| crystal | space group | case | observed | functional | remark | result |
|---|---|---|---|---|---|---|
| ordered Ga0.25Al0.75N | R-3m | - | Ga0.25Al0.75N (alloy, P63mc): electron mobility = 26 cm²/(V s) (film, doped, 5.6e+18 carriers per cm³, 295 K, Hall mobility, Hall effect), electron mobility = 26 cm²/(V s) (film, 5.6e+18 carriers per cm³, n-type, Si-doped) | PBEsol on HSE06 bands + SOC | - | 300 K electron mobility averaged over x, y and z 464.6 cm2/V·s; basal-plane electron mobility at 300 K 469.3 cm2/V·s; electron mobility (∥ c, 300 K) 455.2 cm2/V·s; electron mobility (strain-plane average, 300 K) 469.3 cm2/V·s; μe at 300 K (⊥ strained plane) 455.2 cm2/V·s |
| Na2Te | P4/nmm | - | - | PBEsol on HSE06 bands + SOC | - | 300 K electron mobility averaged over x, y and z 110.8 cm2/V·s; basal-plane electron mobility at 300 K 105.5 cm2/V·s; electron mobility (∥ c, 300 K) 121.5 cm2/V·s |
| ScAlN2 | R3m | -3% biaxial strain in the (11-20) plane | - | PBEsol on HSE06 bands + SOC | - | 300 K electron mobility averaged over x, y and z 59.44 cm2/V·s; electron mobility (strain-plane average, 300 K) 51.51 cm2/V·s; μe at 300 K (⊥ strained plane) 75.30 cm2/V·s |
| ordered In0.25Al0.75N | Amm2 | -2.4% uniaxial deformation along [100] | - | PBEsol on HSE06 bands + SOC | - | 300 K electron mobility averaged over x, y and z 975.3 cm2/V·s; electron mobility along the stress direction at 300 K 827.1 cm2/V·s; average electron mobility perpendicular to the stress at 300 K 1049 cm2/V·s; μp at 300 K (isotropic average) 73.83 cm2/V·s; μp (∥ stress, 300 K) 170.0 cm2/V·s; mean hole mobility transverse to the applied stress at 300 K 25.73 cm2/V·s |
| Y2ScInN4 | Cmmm | at 5 GPa | - | PBEsol on HSE06 bands + SOC | - | 300 K electron mobility averaged over x, y and z 297.8 cm2/V·s |
| AlBP2 | P3m1 | at 2.5 gigapascals | - | PBEsol on HSE06 bands + SOC | - | 300 K electron mobility averaged over x, y and z 691.4 cm2/V·s; basal-plane electron mobility at 300 K 622.1 cm2/V·s; electron mobility (∥ c, 300 K) 830.1 cm2/V·s; μp at 300 K (isotropic average) 323.4 cm2/V·s; hole mobility within the (001) plane at 300 K 391.9 cm2/V·s; mobility of holes in the c direction at 300 K 186.4 cm2/V·s |
| alpha-tin monosulfide | - | biaxially strained by +3% in the (100) plane | SnS (Pnma): electron mobility = 92 cm²/(V s) (single crystal, 1.7e+18 carriers per cm³, 298 K, n-type, S-deficient SnS1-x (Sn:S about 1:0.96)), hole mobility = 90 cm²/(V s) (single crystal, 1e+18 carriers per cm³, 300 K, p-type) | PBEsol on HSE06 bands + SOC | - | 300 K electron mobility averaged over x, y and z 147.7 cm2/V·s; electron mobility (strain-plane average, 300 K) 156.9 cm2/V·s; μe at 300 K (⊥ strained plane) 129.2 cm2/V·s; mean μp within the strained plane at T = 300 K 20.02 cm2/V·s; hole mobility μ⊥ at 300 K (perpendicular to the strain plane) 32.14 cm2/V·s |
| wurtzite zinc telluride | P63mc | - | ZnTe (F-43m): hole mobility = 0.01 m²/(V s) (300 K, p-type); ZnTe (phase not stated): electron mobility = 340 cm²/(V s) (298 K, measured on illuminated samples); ZnTe (zincblende, F-43m): electron mobility = 340 cm²/(V s) (300 K, intrinsic), electron mobility = 350 cm²/(V s) (298 K) | PBEsol on HSE06 bands + SOC | - | 300 K electron mobility averaged over x, y and z 1188 cm2/V·s; basal-plane electron mobility at 300 K 1112 cm2/V·s; electron mobility (∥ c, 300 K) 1340 cm2/V·s; electron mobility (strain-plane average, 300 K) 1112 cm2/V·s; μe at 300 K (⊥ strained plane) 1340 cm2/V·s; μp at 300 K (isotropic average) 150.2 cm2/V·s |
| zinc-blende cadmium sulfide | F-43m | - | electron mobility = 20 cm²/(V s) (sphalerite); CdS (wurtzite, P63mc): hole mobility = 50 cm²/(V s) (300 K) | PBEsol on HSE06 bands + SOC | - | 300 K electron mobility averaged over x, y and z 411.9 cm2/V·s; μp at 300 K (isotropic average) 29.59 cm2/V·s |
| SrPtH2 | R-3m | - | - | PBEsol on HSE06 bands + SOC | - | 300 K electron mobility averaged over x, y and z 58.52 cm2/V·s; basal-plane electron mobility at 300 K 80.88 cm2/V·s; electron mobility (∥ c, 300 K) 13.82 cm2/V·s; μp at 300 K (isotropic average) 21.70 cm2/V·s; hole mobility within the (001) plane at 300 K 29.60 cm2/V·s; mobility of holes in the c direction at 300 K 5.883 cm2/V·s |
| ordered In0.5Al0.5P | P-4m2 | biaxially strained by +1.5% in the (110) plane | In0.5Al0.5P (alloy, F-43m): electron mobility = 400 cm²/(V s) (1e+17 carriers per cm³, 300 K, n-type, Se-doped) | PBEsol on HSE06 bands + SOC | - | 300 K electron mobility averaged over x, y and z 311.3 cm2/V·s; electron mobility (strain-plane average, 300 K) 392.7 cm2/V·s; μp at 300 K (isotropic average) 288.7 cm2/V·s; mean μp within the strained plane at T = 300 K 233.3 cm2/V·s; hole mobility μ⊥ at 300 K (perpendicular to the strain plane) 399.6 cm2/V·s |
| MoN2 (molybdenum dinitride) | P-6m2 | at 4 gigapascals | - | PBEsol on HSE06 bands + SOC | - | 300 K electron mobility averaged over x, y and z 859.6 cm2/V·s; basal-plane electron mobility at 300 K 1000 cm2/V·s; electron mobility (∥ c, 300 K) 577.9 cm2/V·s; μp at 300 K (isotropic average) 3132 cm2/V·s; hole mobility within the (001) plane at 300 K 2026 cm2/V·s; mobility of holes in the c direction at 300 K 5342 cm2/V·s |
| MgInAlO4 | R3m | +2% uniaxial deformation along [0001] | - | PBEsol on HSE06 bands + SOC | - | 300 K electron mobility averaged over x, y and z 213.5 cm2/V·s; electron mobility along the stress direction at 300 K 167.3 cm2/V·s; average electron mobility perpendicular to the stress at 300 K 236.6 cm2/V·s |
| AlN (aluminum nitride) | P42/mnm | - | AlN (P63mc): electron mobility = 426 cm²/(V s); AlN (wurtzite, P63mc): hole mobility = 14 cm²/(V s) (300 K, intrinsic) | PBEsol on HSE06 bands + SOC | - | 300 K electron mobility averaged over x, y and z 1083 cm2/V·s; basal-plane electron mobility at 300 K 1068 cm2/V·s; electron mobility (∥ c, 300 K) 1113 cm2/V·s; electron mobility along the stress direction at 300 K 1068 cm2/V·s; average electron mobility perpendicular to the stress at 300 K 1090 cm2/V·s; μp at 300 K (isotropic average) 69.76 cm2/V·s |
| AlSiCN | P3m1 | -0.8% uniaxial strain along [11-20] | - | PBEsol on HSE06 bands + SOC | - | 300 K electron mobility averaged over x, y and z 466.4 cm2/V·s; electron mobility along the stress direction at 300 K 424.5 cm2/V·s; average electron mobility perpendicular to the stress at 300 K 487.3 cm2/V·s; μp at 300 K (isotropic average) 128.1 cm2/V·s; μp (∥ stress, 300 K) 273.7 cm2/V·s |
| GaAlSeS | P3m1 | - | - | PBEsol on HSE06 bands + SOC | - | 300 K electron mobility averaged over x, y and z 53.28 cm2/V·s; basal-plane electron mobility at 300 K 53.41 cm2/V·s; electron mobility (∥ c, 300 K) 53.00 cm2/V·s; electron mobility (strain-plane average, 300 K) 53.41 cm2/V·s; μe at 300 K (⊥ strained plane) 53.00 cm2/V·s; μp at 300 K (isotropic average) 52.16 cm2/V·s |
| HfPtSi | F-43m | +1% uniaxial deformation along [001] | - | PBEsol on HSE06 bands + SOC | - | 300 K electron mobility averaged over x, y and z 56.52 cm2/V·s; electron mobility along the stress direction at 300 K 61.63 cm2/V·s; average electron mobility perpendicular to the stress at 300 K 53.97 cm2/V·s; μp at 300 K (isotropic average) 137.7 cm2/V·s; μp (∥ stress, 300 K) 127.4 cm2/V·s; mean hole mobility transverse to the applied stress at 300 K 142.8 cm2/V·s |
| GaBP2 | R3m | - | - | PBEsol on HSE06 bands + SOC | - | 300 K electron mobility averaged over x, y and z 505.2 cm2/V·s; basal-plane electron mobility at 300 K 475.0 cm2/V·s; electron mobility (∥ c, 300 K) 565.7 cm2/V·s; electron mobility (strain-plane average, 300 K) 520.3 cm2/V·s; μe at 300 K (⊥ strained plane) 475.0 cm2/V·s; μp at 300 K (isotropic average) 602.3 cm2/V·s |
| LiBiS2 | R-3m | -0.75% biaxial strain in the (0001) plane | - | PBEsol on HSE06 bands + SOC | - | 300 K electron mobility averaged over x, y and z 71.69 cm2/V·s; electron mobility (strain-plane average, 300 K) 95.50 cm2/V·s; μe at 300 K (⊥ strained plane) 24.07 cm2/V·s; μp at 300 K (isotropic average) 24.73 cm2/V·s; mean μp within the strained plane at T = 300 K 18.63 cm2/V·s; hole mobility μ⊥ at 300 K (perpendicular to the strain plane) 36.93 cm2/V·s |
| InGaZnO4 (IGZO) | R3m | - | InGaZnO4 (amorphous): electron mobility = 10 cm²/(V s) (298 K, film deposited at room temperature), electron mobility = 20.8 cm²/(V s) (7.7e+19 carriers per cm³, 298 K, Hall mobility, n-type, nominal target composition, film Zn content differs, van der Pauw) | PBEsol on HSE06 bands + SOC | - | 300 K electron mobility averaged over x, y and z 329.0 cm2/V·s; basal-plane electron mobility at 300 K 347.9 cm2/V·s; electron mobility (∥ c, 300 K) 291.2 cm2/V·s |
| CaS | P63/mmc | - | - | PBEsol on HSE06 bands + SOC | - | 300 K electron mobility averaged over x, y and z 51.35 cm2/V·s; basal-plane electron mobility at 300 K 56.46 cm2/V·s; electron mobility (∥ c, 300 K) 41.14 cm2/V·s; electron mobility along the stress direction at 300 K 56.46 cm2/V·s; average electron mobility perpendicular to the stress at 300 K 48.80 cm2/V·s |
| LiMgN (lithium magnesium nitride) | F-43m | - | - | PBEsol on HSE06 bands + SOC | - | 300 K electron mobility averaged over x, y and z 347.5 cm2/V·s; μp at 300 K (isotropic average) 23.83 cm2/V·s |
| RbBaAs | F-43m | - | - | PBEsol on HSE06 bands + SOC | - | 300 K electron mobility averaged over x, y and z 142.6 cm2/V·s |
| tetragonal silver indium sulfide | - | biaxially strained by -3% in the (001) plane | AgInS2 (I-42d): electron mobility = 64 cm²/(V s) (single crystal, 4e+15 carriers per cm³, 295 K, Hall mobility, Hall effect) | PBEsol on HSE06 bands + SOC | - | 300 K electron mobility averaged over x, y and z 530.1 cm2/V·s; electron mobility (strain-plane average, 300 K) 529.6 cm2/V·s; μe at 300 K (⊥ strained plane) 531.0 cm2/V·s; μp at 300 K (isotropic average) 25.05 cm2/V·s; mean μp within the strained plane at T = 300 K 24.51 cm2/V·s; hole mobility μ⊥ at 300 K (perpendicular to the strain plane) 26.13 cm2/V·s |
| Sr2PtSe | P4/mmm | - | - | PBEsol on HSE06 bands + SOC | doubtful | 300 K electron mobility averaged over x, y and z 162.8 cm2/V·s; basal-plane electron mobility at 300 K 199.5 cm2/V·s; electron mobility (∥ c, 300 K) 89.47 cm2/V·s |
| B3N2As | I-4m2 | -1.2% uniaxial deformation along [001] | - | PBEsol on HSE06 bands + SOC | - | 300 K electron mobility averaged over x, y and z 556.1 cm2/V·s; electron mobility along the stress direction at 300 K 124.6 cm2/V·s; average electron mobility perpendicular to the stress at 300 K 771.8 cm2/V·s; μp at 300 K (isotropic average) 108.5 cm2/V·s; μp (∥ stress, 300 K) 29.03 cm2/V·s; mean hole mobility transverse to the applied stress at 300 K 148.3 cm2/V·s |
| full-Heusler Ba2AuSb | - | - | - | PBEsol on HSE06 bands + SOC | - | 300 K electron mobility averaged over x, y and z 334.8 cm2/V·s; electron mobility (strain-plane average, 300 K) 334.8 cm2/V·s; μe at 300 K (⊥ strained plane) 334.8 cm2/V·s; μp at 300 K (isotropic average) 133.3 cm2/V·s; mean μp within the strained plane at T = 300 K 133.3 cm2/V·s; hole mobility μ⊥ at 300 K (perpendicular to the strain plane) 133.3 cm2/V·s |
| ordered BeS0.5Se0.5 | P-4m2 | -0.8% uniaxial deformation along [110] | - | PBEsol on HSE06 bands + SOC | - | 300 K electron mobility averaged over x, y and z 648.4 cm2/V·s; electron mobility along the stress direction at 300 K 518.0 cm2/V·s; average electron mobility perpendicular to the stress at 300 K 713.6 cm2/V·s; μp at 300 K (isotropic average) 268.5 cm2/V·s; μp (∥ stress, 300 K) 294.7 cm2/V·s; mean hole mobility transverse to the applied stress at 300 K 255.5 cm2/V·s |
| InGaSSe | R3m | -1% biaxial strain in the (0001) plane | - | PBEsol on HSE06 bands + SOC | - | 300 K electron mobility averaged over x, y and z 585.9 cm2/V·s; electron mobility (strain-plane average, 300 K) 554.4 cm2/V·s; μe at 300 K (⊥ strained plane) 648.9 cm2/V·s; μp at 300 K (isotropic average) 73.30 cm2/V·s; mean μp within the strained plane at T = 300 K 26.29 cm2/V·s; hole mobility μ⊥ at 300 K (perpendicular to the strain plane) 167.3 cm2/V·s |
| ScYAl2N4 | P2/m | - | - | PBEsol on HSE06 bands + SOC | - | 300 K electron mobility averaged over x, y and z 356.2 cm2/V·s; μp at 300 K (isotropic average) 239.2 cm2/V·s |
| LiZnP | F-43m | - | electron mobility = 25 cm²/(V s) (1e+16 carriers per cm³, 295 K, Hall mobility, Hall effect), hole mobility = 25 cm²/(V s) (295 K, Hall mobility, van der Pauw Hall effect) | PBEsol on HSE06 bands + SOC | - | 300 K electron mobility averaged over x, y and z 239.4 cm2/V·s; μp at 300 K (isotropic average) 138.1 cm2/V·s |
| ordered Sc0.25In0.5Al0.25N | Amm2 | at 15 gigapascals | - | PBEsol on HSE06 bands + SOC | - | 300 K electron mobility averaged over x, y and z 688.5 cm2/V·s; μp at 300 K (isotropic average) 15.15 cm2/V·s |